[r²SCAN] NiAs-type PdTe: modulus of elasticity in shear = 19 GPa, Young modulus = 54 GPa
[HSE] sodium beryllium fluoride Na2BeF4 (space group P2_1/c, #14): calculated minimum direct energy gap = 9.21 eV
[r²SCAN] TlO(OH) (space group Pmn21): volume = 11.3 Å^3/atom
[r²SCAN] Ru-Rh compound RuRh (space group P-6m2, #187): ρ = 12.46 g/cm³, E_compound − E_competing phases = 40 meV/atom, atomization energy per atom = 5.84 eV atom⁻¹, N(E_F) = 1.05 per eV per atom
[r2SCAN+rVV10] calcium phosphide Ca3P4 (space group Fdd2, #43): bulk elastic modulus = 56 GPa
[r²SCAN] Sc4SiS3 (space group I4/mmm): ρ = 3.43 g/cm³, E_compound − E_competing phases = -4 meV/atom, atomization energy per atom = 5.52 eV atom⁻¹, N(E_F) = 0.37 per eV per atom
[r2SCAN+U] strontium ruthenium oxide Sr3RuO6 (space group R-3, #148): ρ = 4.84 g/cm³, E_compound − E_competing phases = 79 meV/atom
[AFQMC on cohesion (against r2SCAN)] ordered Sr0.5Ca0.5O2 (space group C2, #5): cohesive energy correction ΔE_coh from AFQMC = -0.13 eV atom⁻¹
[HSE] lithium iron titanium oxide Li2FeTiO4 (space group Cm, #8): calculated band gap = 2.02 eV
[r²SCAN] rocksalt BaO(100) slab (space group Fm-3m, #225): surface energy σ = 0.39 J m⁻²
[HSE] strontium tantalum oxide Sr5Ta4O15 (space group P-3m1, #164): calculated minimum direct energy gap = 4.61 eV, ρ = 7.27 g/cm³, E_compound − E_competing phases = 15 meV/atom; vs measured: band gap = 4.75 eV (powder)
[r²SCAN] LiZnN (space group F-43m): bulk elastic modulus = 129 GPa
[r²SCAN] half-Heusler TiNiSb: magnetic moment per atom = 0.00 Bohr magnetons per atom
[r²SCAN] rock-salt CaTe (space group Fm-3m): volume = 32.5 Å^3/atom; vs measured: volume = 31.93 Å³/atom (diffraction)
[r²SCAN] ordered MgTe0.8Se0.2 (space group I4/mmm, #139): magnetic moment per atom = 0.00 Bohr magnetons per atom
[r²SCAN] CaNi2SiAs (space group I4mm, #107): ρ = 5.55 g/cm³, E_compound − E_competing phases = 118 meV/atom, atomization energy per atom = 4.50 eV atom⁻¹, N(E_F) = 0.61 per eV per atom